Simulation summary

Crystal, Symmetry, System, experiment, Method, Remark, Theoretical band gap [eV]
Cd3Mg3S5Te, P3m1, -, -, rev-vdW-DF2, doubtful: the gap is so narrow that the bands may be crossed or inverted, 0.12
rhombohedral sodium bismuth sulfide, "R-3m, no. 166", in the NaBiSe2 lattice, "NaBiS2 (alloy, Fm-3m): band gap = 1.4 eV (nanostructure, optical absorption)", BEEF-vdW, -, 1.33
Cd2SiO4, I4/mmm, -, -, mBJ, -, 2.73
trigonal Zr2HfSiC4, "P3m1, no. 156", -0.75% (11-20) biaxial strain, -, GLLB-SC, -, 1.57
tetragonal Al3As2Sb, "I-4m2, no. 119", -1.5% (001) biaxial strain, -, TASK, -, 1.96
monoclinic Ag2KCsO4, "C2, no. 5", -3% (001) biaxial strain, -, HSE06 hybrid DFT, -, 2.80
orthorhombic ZnIr2La2, "Immm, no. 71", in the La2Ni2Zn lattice, -, HSE06 hybrid DFT, -, 0.00
monoclinic LiSe8, "C2/m, no. 12", -, -, HSE06+D3(BJ), -, 0.00
cubic Ir4YSr, "F-43m, no. 216", -, -, HISS, -, 0.00
monoclinic Sn2ZrS5Se, "Cm, no. 8", -, -, rVV10, -, 0.22
LiYAuAl, F-43m, -, -, DFT-LDA, -, 0.39
Sr2Y, R-3m, on the lattice of Sr2Ca, -, HISS, -, 0.00
eta-AuSn4, Ccce, +1.5% uniaxial strain along [100], -, HSE06 hybrid DFT, -, 0.00
tetragonal Pb7Pd5, "I4mm, no. 107", -, -, HSE03, -, 0.00
ClF, P21/c, at 3 GPa, -, r²SCAN+D4, -, 2.55
orthorhombic LiScBaSSe2, "Cmcm, no. 63", -1% (100) biaxial strain, -, HSE06 hybrid DFT, -, 2.03
trigonal ThCs2Br6, "P-3m1, no. 164", -, -, r²SCAN+D4, -, 4.38
monoclinic AlZnAgTe3, "Cm, no. 8", -, -, HSE06 hybrid DFT, -, 1.50
Hf3C2, P-3m1, on the lattice of Sc3C2, -, HSE06 hybrid DFT, -, 0.00
tetragonal yttrium orthovanadate, "I41/amd, no. 141", at a pressure of 3 GPa, YVO4 (I41/amd) at ambient pressure: optical gap = 4.0 eV (approximate absorption edge), HSE06 hybrid DFT, -, 4.47
orthorhombic TlCs2Cl3, "Immm, no. 71", -1.5% (001) biaxial strain, -, SCAN0, -, 5.95
ScAlO3, P21/m, -, -, SCAN0, -, 7.80
Ca2Na2SeTeF2, P4mm, -, -, HISS, -, 2.70
triclinic InLi2RbBr5Cl, "P1, no. 1", at a pressure of 2 GPa, -, r²SCAN+rVV10, -, 3.64